{"compound": "Sc2O3", "space_group": "P-3m1", "system": "(0001) surface, 16.7 Å film", "method": "DFT-PBE", "remark": "doubtful: it includes the strain energy of another functional's geometry", "specific surface energy [J/m²]": 0.39}
{"compound": "ordered W0.5Mo0.5SO", "space_group": "#65", "method": "revTPSS", "remark": "doubtful: it includes the strain energy of another functional's geometry", "formation energy referenced to the Cmmm phases of WMoO4 and WMoS4 [meV per atom]": 124.7}
{"compound": "ordered Zr0.5Ti0.5O2(100) slab", "space_group": "#12", "system": "10.3 Å film", "method": "SevenNet-l3i5 (machine-learned potential)", "specific surface energy [J/m²]": 1.04}
{"compound": "ordered Sc0.5Al0.5N(11-20) slab", "space_group": "#166", "system": "7.6 Å film", "method": "DFT-PBE", "specific surface energy [J/m²]": 2.58}
{"compound": "NbWSe2Te2", "space_group": "#187", "system": "Ta at the W position (Ta_W), 1 in 4", "method": "optB88-vdW", "remark": "doubtful", "N(E) within ~0.4 eV of E_F [states/eV per atom]": 0.552}
{"compound": "MnSn2 (manganese distannide)", "space_group": "#140", "system": "(101) surface plane, 10.3 Å film", "method": "DFT-PBE", "magnetization M [Bohr magnetons per atom]": 0.84}
{"compound": "CaPd3O4", "space_group": "#223", "system": "N at the O position (N_O), 1 in 16", "method": "DFT-PBEsol", "remark": "doubtful", "N(E) within ~0.4 eV of E_F [states/eV per atom]": 0.249}
{"compound": "AlBP2", "space_group": "C2/m", "system": "(100) surface, 5.9 Å film", "method": "DFT-PBEsol", "average nearest-neighbor distance [Å]": 1.999, "distance between the top and bottom atomic planes of the slab [Å]": 3.545, "minimum atomic pair distance r_min [Å]": 1.878}
{"compound": "Ta6Mo(001) slab", "space_group": "#12", "system": "21.7 Å film", "method": "DFT-r2SCAN", "remark": "doubtful: it includes the strain energy of another functional's geometry", "specific surface energy [J/m²]": 2.96}
{"compound": "ordered Cd0.5Mg0.125Hg0.375S0.5Se0.5", "space_group": "#156", "method": "PET-OMat-S (machine-learned potential)", "VRH shear modulus G [GPa]": 15.86, "modulus of elasticity (Hill average) [GPa]": 42.83, "second-order elastic constant C11 [GPa]": 69.25, "second-order elastic constant C12 [GPa]": 39.53, "second-order elastic constant C13 [GPa]": 32.47, "second-order elastic constant C33 [GPa]": 80.32}
{"compound": "ordered AlTe0.5Se0.5", "space_group": "#160", "system": "2D form, 2 layers", "method": "r²SCAN+D3(BJ)", "remark": "doubtful", "E_vac − E_VBM [eV]": 5.63}
{"compound": "FeB2 (iron diboride)", "space_group": "#62", "method": "DFT-HSE06", "calculated electronic band gap [eV]": 1.20}
{"compound": "Co2NiSi6", "space_group": "I4/mmm", "system": "(100) surface, 7.5 Å film", "method": "DFT-r2SCAN", "work function [eV]": 5.11}
{"compound": "zinc blende tin monocarbide(110) slab", "system": "7.1 Å film, hydrogen-capped", "method": "DFT-PBE", "E_vac − E_VBM [eV]": 4.51}
{"compound": "MgCdTe2", "space_group": "P3m1", "system": "(11-20) surface, 6.9 Å film", "method": "DFT (LDA)", "electron affinity (EA) [eV]": 3.72}
{"compound": "ordered Hf0.25Zr0.25Ti0.5O2", "space_group": "#21", "method": "SevenNet-0+D3(BJ) (machine-learned potential)", "cell volume per atom [Å³ per atom]": 13.0}
{"compound": "Y3AsP2", "space_group": "Immm", "method": "DFT-PBEsol", "formation energy [eV/atom]": -1.64}
{"compound": "Ni2GeSi", "space_group": "Pmn21", "method": "SevenNet-l3i5 (machine-learned potential)", "lowest q = 0 optical phonon frequency ν_opt (minus sign if imaginary) [cm-1]": 116.6}
{"compound": "GaFe3O6", "space_group": "R3", "method": "DFT-PBE", "remark": "doubtful: it includes the strain energy of another functional's geometry", "formation energy referenced to the R-3c phases of Fe2O3 and Ga2O3 [meV per atom]": 46.21}
{"compound": "ordered PbS0.5Se0.5(11-20) slab", "space_group": "#166", "system": "4.3 Å film", "method": "DFT-r2SCAN", "average nearest-neighbor distance [Å]": 2.742, "distance between the top and bottom atomic planes of the slab [Å]": 2.041, "minimum atomic pair distance r_min [Å]": 2.710}
{"compound": "Sb4S3SeTe2", "system": "Sn substituting for Sb (site 3 of 4) in a sheet, 1 in 16", "method": "DFT-PBE", "remark": "doubtful", "E_vac − E_VBM [eV]": 4.95}
{"compound": "MnPSe3 (manganese selenophosphate)", "space_group": "#148", "method": "DFT (LDA)", "remark": "not the ground state", "N(E) within ~0.2 eV of E_F [states/eV per atom]": 0.416, "spin polarisation of the electronic states near the Fermi level [%]": 47.16, "max. atomic spin moment m_s [μB]": 4.201, "experiment": "ordered moment = 4.666 μB (layered rhombohedral, powder, for Mn, 15 K, neutron magnetic PDF)"}
{"compound": "Sb2Ge3O9", "space_group": "P63/m", "method": "DFT (LDA)", "cell volume per atom [Å³ per atom]": 14.1, "experiment": "volume = 14.83 Å³/atom (diffraction)"}
{"compound": "NiSi (nickel monosilicide)", "space_group": "#59", "method": "r²SCAN+rVV10", "N(E) within ~0.4 eV of E_F [states/eV per atom]": 0.257}
{"compound": "AlSb (aluminium antimonide)", "space_group": "#166", "method": "PBE+D3(BJ)", "cell volume per atom [Å³ per atom]": 22.5, "experiment": "AlSb (F-43m): volume = 28.86 Å³/atom (diffraction)"}
{"compound": "layered LiCoO2", "space_group": "R-3m", "system": "neutral O vacancy, 28-atom cell", "method": "DFT-PBEsol", "mean radial shift ⟨Δr⟩ of the defect's first neighbours (negative if inward) [Å]": 0.017, "maximum atomic displacement in the host lattice [Å]": 0.097}
{"compound": "FeAl", "space_group": "Pm-3m", "system": "(110) surface, 6.1 Å film", "method": "DFT-r2SCAN", "remark": "doubtful: it includes the strain energy of another functional's geometry", "specific surface energy [J/m²]": 1.57}
{"compound": "D03 trimanganese silicide(110) slab", "system": "7.9 Å film", "method": "DFT-r2SCAN", "remark": "doubtful", "work function [eV]": 4.64}
{"compound": "ordered CaW0.5Mo0.5O4", "space_group": "#5", "system": "N at the O position (N_O) (site 1 of 4), 12.5% N", "method": "DFT-PBE", "a [Å]": 11.51, "b lattice parameter [Å]": 6.623, "lattice parameter c [Å]": 5.001, "mean shortest interatomic distance from the doping site [Å]": 1.846, "lattice volume change on a per-atom basis [%]": 2.730}
{"compound": "delafossite YCuO2(11-20) slab", "space_group": "#166", "system": "7.0 Å film", "method": "PBE+U", "remark": "doubtful: it includes the strain energy of another functional's geometry", "specific surface energy [J/m²]": 0.94}
{"compound": "Ru2GeSi", "space_group": "P21", "system": "(001) surface, 9.6 Å film", "method": "DFT-PBE", "work function [eV]": 4.52}
{"compound": "ZrSnS4", "system": "2D form", "method": "revPBE", "electron affinity (EA) [eV]": 6.11}